DFT results

## monoclinic Mg5ZnO6 (C2/m), fluorine at the oxygen position (next to 5 Mg and 1 Zn), 1 out of 12
GGA-PBE results
lattice constant a: 15.86 Å
lattice constant b: 3.051 Å
lattice constant c: 5.282 Å
mean distance from the doped site to its 6 nearest neighbours: 2.253 Å
change in volume per atom: 3.814 %

## cubic Li8Pt8ZnGa15 (F-43m)
GGA-PBEsol results
lattice constant a: 12.19 Å

## cubic CoNi3Si8 (Pm-3m), antimony at the silicon position, 1 out of 16
GGA-PBE results
lattice constant a: 5.484 Å
mean distance from the doped site to its 4 nearest neighbours: 2.465 Å
change in volume per atom: 4.487 %

## Heusler LiAg2Sn (Fm-3m)
GGA-PBEsol results
lattice constant a: 6.529 Å
density: 8.149 g/cm³
mean distance to the nearest neighbour: 2.827 Å
shortest distance between two atoms: 2.827 Å
experiment: a = 6.592 Å (293 K, diffraction)

## tetragonal Ni3Al2 (P4/mmm), cobalt at the nickel position (next to 4 Al and 10 Ni), 1 out of 24
GGA-PBEsol results
lattice constant a: 2.870 Å
lattice constant c: 13.89 Å
mean distance from the doped site to its 14 nearest neighbours: 2.591 Å
change in volume per atom: 0.000 %

## MgCdZn4O6 (P1), Al substituting for Zn (site 4 of 4), 1 in 8
GGA-PBEsol results
lattice constant a: 3.271 Å
lattice constant b: 5.277 Å
lattice constant c: 8.776 Å
mean distance from the doped site to its 4 nearest neighbours: 1.818 Å
change in volume per atom: -0.222 %

## tetragonal trinickel tetrasulfide (Ni3S4) (I41/amd), cobalt at the nickel position (6-fold site), 1 out of 12
GGA-PBEsol results
lattice constant a: 6.569 Å
lattice constant c: 9.290 Å
mean distance from the doped site to its 6 nearest neighbours: 2.218 Å
change in volume per atom: -0.504 %

## trigonal Mg2ZnO3 (P-3m1), nitrogen at the oxygen position (next to 1 Mg and 4 Zn), doped with 16.7% nitrogen
r²SCAN results
lattice constant a: 3.448 Å
lattice constant c: 13.00 Å
mean distance from the doped site to its 5 nearest neighbours: 2.088 Å
change in volume per atom: 0.585 %

## zirconium nitride chloride (ZrNCl), isolated sheet
GGA-PBEsol results
lattice constant a: 3.509 Å
lattice constant b: 4.113 Å
height between the outermost atoms: 5.609 Å

## monoclinic Sn4S5TeSe2 (Cm), arsenic at the sulfur position (site 4 of 4), 1 out of 10
r²SCAN results
lattice constant a: 13.10 Å
lattice constant b: 7.736 Å
lattice constant c: 7.445 Å
mean distance from the doped site to its 3 nearest neighbours: 2.732 Å
change in volume per atom: 0.637 %

## orthorhombic cupric sulfide (CuS) (Cmcm), phosphorus at the sulfur position (5-fold site), doped with 16.7% phosphorus
LDA results
lattice constant a: 3.625 Å
lattice constant b: 6.560 Å
lattice constant c: 15.82 Å
mean distance from the doped site to its 5 nearest neighbours: 2.194 Å
change in volume per atom: 0.132 %

## MgAl2HfO6 (Imm2), Bi substituting for Mg, 1 in 4
GGA-PBE results
lattice constant a: 5.268 Å
lattice constant b: 7.533 Å
lattice constant c: 5.101 Å
mean distance from the doped site to its 5 nearest neighbours: 2.473 Å
change in volume per atom: 2.853 %

## cubic BaSrScTaO6 (F-43m), hafnium at the scandium position, 1 out of 4
GGA-PBEsol results
lattice constant a: 8.157 Å
mean distance from the doped site to its 6 nearest neighbours: 2.070 Å
change in volume per atom: 0.496 %

## trigonal H2ZnO2 (P-3m1)
PBE+D3(BJ) results
lattice constant a: 3.219 Å
lattice constant c: 4.546 Å
density: 4.046 g/cm³
mean distance to the nearest neighbour: 1.203 Å
mean distance from Zn to its 6 nearest neighbours: 2.127 Å
experiment: a = 3.19, c = 4.65 Å (trigonal C6 type, high-pressure form), density = 4 g/cm³ (CdI2 type (C6), high-pressure form, powder, synthesised above 120 kbar at 400 C)

## rhombohedral Zr5Al2C3 (R-3m)
r²SCAN results
lattice constant a: 3.329 Å
lattice constant c: 51.75 Å

## NbSe2 (P63/mmc)
PBE+D3(BJ) results
lattice constant a: 3.424 Å
lattice constant c: 12.17 Å
density: 6.742 g/cm³
mean distance to the nearest neighbour: 2.593 Å
mean spacing of the layers: 6.083 Å
experiment: a = 3.444, c = 12.552 Å (2Ha-NbS2 type), density = 6.3 g/cm³